MACE-MPA-0 (machine-learned potential) run on ScCa₂TaO₆ (Pmm2) (remark: without LO-TO splitting) finished: highest Γ-point phonon frequency = 794 cm⁻¹
DFT-PBE run on YScAlN₃ (I4mm) finished: heat of formation = -1.38 eV atom⁻¹
DFT-PBEsol run on ZnTiI₆ (R-3) finished: hole conductivity effective mass (directional harmonic mean) = 0.334 mₑ
DFT-PBEsol run on BaPbLaPO₆ (F-43m) finished: cell volume per atom = 13.5 Å³ per atom
SevenNet-l3i5 (machine-learned potential) run on Fe₃Ge (Pm-3m) (remark: without LO-TO splitting) finished: highest Γ-point phonon frequency = 197 cm⁻¹
DFT-PBE run on monoclinic ZnWO₄, +2% uniaxial strain along [010] finished: cell length a = 4.719 Å, b-axis lattice constant = 5.935 Å, unit-cell parameter c = 4.949 Å, volumetric mass density = 7.506 g/cm3, avg. NN distance rNN = 1.892 Å, minimum first-shell distance around Zn = 2.064 Å [experiment: ZnWO4 (wolframite, P2/c): a = 4.68, b = 5.712, c = 4.933 Å (powder x-ray diffraction, on the paper's own axes); unstrained ZnWO4 (wolframite, P2/c): density 7.872 g/cm³ (298 K, X-ray diffraction)]
DFT-PBEsol run on NaScTe₂ (I4/mcm), on the lattice of NaAlTe2 finished: hole conductivity effective mass (directional harmonic mean) = 0.526 mₑ
Stillinger-Weber (force field) run on Zn₂STe (P-4m2) finished: cell volume per atom = 24.2 Å³ per atom